First-principles data

monoclinic Cd2HgS2Se in Cm, no. 8 by HSE06@PBE → calculated energy gap 1.28 eV
vacancy-ordered double perovskite Cs2PtCl6, +0.5% axial strain in the [111] direction by WC → hole conductivity effective mass (directional harmonic mean) 3.351 mₑ
orthorhombic PtNiCu2 in Pmm2, no. 25 by GGA-PBE (remark: doubtful) → spin polarization P close to the Fermi level -24.23 %
orthorhombic Pd3Cu3Sb2 in Pmm2, no. 25 by DFT-LDA → formation energy from the elements -0.21 eV/atom
GeTeO4 in Cmmm by DFT-LDA → calculated energy gap 0.42 eV
trigonal WNb2C3 in P-3m1, no. 164 by vdW-DF2 → mean density of states in a window of roughly ±0.2 eV centred on EF 0.425 states/eV per atom
rhombohedral Cd2In3GaO8 in R-3m, no. 166 by GGA-PBE → calculated energy gap 0.97 eV
hexagonal Fe2SbTe in P-6m2, no. 187 by GGA-PBEsol → mean density of states in a window of roughly ±0.2 eV centred on EF 0.785 states/eV per atom, average electron speed at the Fermi level 3.445 10⁵ m/s, spin polarization P close to the Fermi level -19.06 %, largest local spin magnetic moment μ_spin 1.238 μ_B
rhombohedral HfWTi3C5 in R3m, no. 160, +3% axial strain in the [0001] direction by GGA-PBEsol → mean density of states in a window of roughly ±0.2 eV centred on EF 0.208 states/eV per atom, E_strained − E_unstrained 12.81 meV per atom, uniaxial stress σ (positive in tension) 13.42 GPa
orthorhombic Mo2Se3Te in Pmm2, no. 25, (010) in-plane biaxial strain of -2.25% by MACE-MPA-0+D3(BJ) (machine-learned potential) → average volume per atom 20.8 Å3/atom
tetragonal RuNiAl2 in P4/mmm, no. 123 by LAK → mean density of states in a window of roughly ±0.2 eV centred on EF 0.327 states/eV per atom, average electron speed at the Fermi level 5.572 10⁵ m/s
orthorhombic RhCu in Pmma, no. 51, +1.2% axial strain in the [010] direction by GGA-PBE → magnetic moment 0.39 μB/atom
PbO, free-standing 2D crystal, +2% in-plane biaxial strain by HSE06@PBE → calculated energy gap 3.36 eV
rhombohedral MgSnN2 in R3m, no. 160 by DFT-LDA (remark: without LO-TO splitting) → ω_max(Γ) 682 1/cm
LaPtSn in F-43m, on the lattice of ThPtSn by SCAN → mean density of states in a window of roughly ±0.2 eV centred on EF 1.863 states/eV per atom, average electron speed at the Fermi level 1.729 10⁵ m/s
hexagonal GaAs in P63/mmc, no. 194 by GFN1-xTB (tight binding) → compression modulus 66 GPa [lab value: GaAs (F-43m): bulk modulus 74.8 GPa]
V2S3Se, sheet by GGA-PBEsol (remark: doubtful) → workfunction 5.69 eV
monoclinic Ru2Ni2SiGe3 in Pm, no. 6 by RPBE (remark: doubtful) → mean density of states in a window of roughly ±0.2 eV centred on EF 0.204 states/eV per atom
c-HfO2 by GGA-PBEsol → elastic Debye temperature θD 501.6 K [lab value: HfO2 (P21/c): Debye temperature 484 K (polycrystal, from elastic constants, from sonic-resonance elastic moduli)]
trigonal WSiGe in P3212, no. 153, +0.75% axial strain in the [0001] direction by MACE-MPA-0 (machine-learned potential) → average volume per atom 14.2 Å3/atom
Zr2TiPdSi4 in Pm, +2.4% biaxial strain in the (010) plane, other dimensions held by r2SCAN meta-GGA → mean density of states in a window of roughly ±0.2 eV centred on EF 0.515 states/eV per atom, E_strained − E_unstrained 13.78 meV per atom, average in-plane normal stress (+ tensile, − compressive) 5.198 GPa
tetragonal TaNbRu6 in P4/mmm, no. 123, (001) in-plane biaxial strain of +0.8% by DFT-LDA → unit-cell edge length a 3.852 Å, lattice constant c 7.573 Å, mass per unit volume 13.01 g cm⁻³, mean nearest-neighbor separation 2.701 Å, shortest Nb–X distance (X in the first shell) 2.701 Å, largest Nb–ligand distance in the first coordination shell 2.724 Å
tetragonal LaNbO4 in P-4m2, no. 115 by GGA-PBE → calculated energy gap 1.38 eV [lab value: LaNbO4 (C2/c): optical gap 4.35 eV (from a fit that allows for excitons, at an unstated temperature, by diffuse reflectance, on a powder)]
La2NiLiSb4 in P-4m2 by PET-OMat-S (machine-learned potential) → stiffness matrix element C44 29.77 GPa
monoclinic Pt2Ni2GeSi3 in Pm, no. 6, +2% axial strain in the [100] direction by GGA-PBE → mean density of states in a window of roughly ±0.2 eV centred on EF 0.275 states/eV per atom, E_strained − E_unstrained 3.060 meV per atom, uniaxial stress σ (positive in tension) 3.115 GPa
AuFeC2O6 in R-3 by DFT-LDA (remark: not the ground state) → average volume per atom 10.1 Å3/atom
rocksalt CsCl, (001) in-plane biaxial strain of -1% by PBEsol+SOC → average volume per atom 40.1 Å3/atom [lab value: unstrained CsCl (Fm-3m): volume 43.24 Å³/atom (diffraction)]
Pb2HfTiSe6 in Pmm2 by PBEsol+U (remark: doubtful: it relaxed to a cell whose proportions differ from the given one's by over 8%) → calculated energy gap 0.58 eV
W2Mo2Se3STe4, free-standing 2D crystal, +1.5% in-plane biaxial strain by r2SCAN meta-GGA (remark: doubtful) → electron affinity (EA) 4.55 eV
rhombohedral InBN2 in R3m, no. 160 by HSE06 hybrid DFT → calculated minimum direct band gap 1.949 eV
orthorhombic VWC in Pmn21, no. 31 by r2SCAN meta-GGA → mean density of states in a window of roughly ±0.2 eV centred on EF 0.510 states/eV per atom
orthorhombic BaCaHf2O6 in Amm2, no. 38 by GGA-PBE (remark: doubtful) → hole conductivity effective mass (directional harmonic mean) 2.094 mₑ